Within HSE06, the (110) surface of ScAlN2 in P4/mmm (19.3 Å film) is found to have an electron affinity of 2.1 eV. Within PBEsol, the (110) facet of monoclinic Co₂Fe₅Ni₃ in P2/m (8.5 Å slab) is found to have a surface energy of 2.9 J/m². A sheet of monoclinic AlCl₃ (aluminium chloride) in C2/m (2-layer slab) was studied in PBE0@PBE, where its calculated smallest direct gap equals 7.695 eV. Within PET-OMat-S (machine-learned potential), a neutral In vacancy defect (next to 3 As and 1 P) in monoclinic As₂GaIn₂P in Cm (relative to the pure elements, supercell of 36 atoms) is found to have a defect formation energy of 3.1 eV. Within HSE06, brucite (H₂MgO₂) is found to have a calculated band gap of 6.4 eV. Within MACE-MPA-0 (machine-learned potential), monoclinic Al₂As₂Ga₃InSb₄ in Cm is found to have a bulk modulus of 52 GPa. orthorhombic CdCsLaN₂ in Cmc2₁ was studied in PBEsol, where its lowest optical phonon at the zone centre (negative if imaginary) equals 38.73 cm⁻¹. Within PBEsol, Al2InGa3P6 in Cm is found to have an energy of mixing from InGaP2 and AlGaP2 in the Cm structure of 4.001 meV/atom and a hole mass (harmonic mean over directions) of 0.259 m_e. Within PBE+D3(BJ), Br substituting for Se in trigonal Se in P3221 (1 in 27) (remark: doubtful) is found to have a substitution energy of 0.1 eV. monoclinic Al₂In₂P₃Sb in Pm was studied in HSE06@PBE, where its calculated widest gap near the Fermi level equals 1.359 eV and its calculated gap between filled and empty levels equals 1.359 eV. Within r²SCAN+D3(BJ), monoclinic Mo₂SSe₂Te in P2₁/m is found to have an energy of formation of -0.7 eV per atom. cubic ordered Zn₀.₂₅Cd₀.₇₅Se in P4̄3m was studied in PET-OMAD-S (machine-learned potential), where its volume equals 27 Å³ per atom. Within PBEsol, orthorhombic CoNiPd₂ in Pmm2 is found to have a volume of 13 Å³ per atom. r-BN in R3m was studied in LDA, where its hole mass (harmonic mean over directions) equals 0.881 m_e. Within PBE+rVV10L, a sheet of monoclinic IInTe in P2₁/c (2-layer slab) is found to have a calculated band gap of 1.9 eV. Within LDA, a neutral Hf vacancy defect in rhombohedral CHfNNb in R3m (28 atoms per supercell) is found to have a mean outward shift of the defect site's first shell of neighbours of 0.068 Å and a largest shift of a host atom of 0.146 Å. Within PBEsol, the (111) facet of L12 Fe₃Ga (4.2 Å slab) is found to have a density of states within about 0.2 eV of the Fermi level of 1.208 states/eV per atom, a spin polarisation near the Fermi level of -63.54 % and a largest spin moment on one atom of 2.447 μB. Within r²SCAN+rVV10, a sheet of 3R-MoS2 in R3m (2 layers) (remark: doubtful) is found to have an electron affinity of 4.2 eV. When MoS2 (P63/mmc) is measured, the electron affinity is 4 eV. Within PET-MAD-S 1.6 (machine-learned potential), rhombohedral ordered Al₀.₅Ga₀.₅F₃ in R3̄ is found to have a volume of 11 Å³ per atom. The (110) facet of fcc indium (8.5 Å slab) was studied in BLYP, where its calculated band gap equals 0.0 eV. Measurements on bulk In (I4/mmm) find a band gap of 0 eV (a metal, no gap). Within r²SCAN, CuAu-ordered Ga2SbAs in P-4m2 is found to have a highest zone-centre vibration of the computed cell of 249.0 cm⁻¹ and an energy of mixing from GaSb and GaAs in the F-43m structure of 33.91 meV/atom. Within PBE, YCd4SbS3O in Pmmm is found to have a density of states within about 0.4 eV of the Fermi level of 0.152 states/eV per atom. MnP-type nickel germanide was studied in MACE-MPA-0 (machine-learned potential), where its energy of formation equals -0.3 eV per atom. A Si-on-B substitution in rhombohedral AlBSb₂ in R3m (1 of 7 replaced) was studied in PBEsol, where its density of states within about 0.4 eV of the Fermi level equals 0.173 states/eV per atom.